First-principles data

formula; space group; case; experiment; functional; result
BCT-ZnO; -; -; ZnO (P63mc): volume = 11.90 Å³/atom (293 K, diffraction); r²SCAN+D3(BJ); volume 12.2 Å³/atom
Co4Mn3Ge4; Immm; -; -; GGA-PBE; volume 13.5 Å³/atom
ZrTi4Nb3N8; R3m; +3% uniaxial strain along [0001], other dimensions held; -; DFT-LDA; "density of states within about 0.4 eV of the Fermi level 0.413 states/eV per atom; energy relative to the unstrained cell 13.74 meV/atom; uniaxial stress, positive in tension 14.37 GPa"
Sn2Pb2Au; Ccc2; (001)-plane biaxial strain: +2%, cell clamped out of plane; -; r²SCAN; "mean distance to the nearest neighbour 2.961 Å; shortest distance from Au to its first shell of neighbours 2.902 Å; longest distance from Au to its first shell of neighbours 3.051 Å"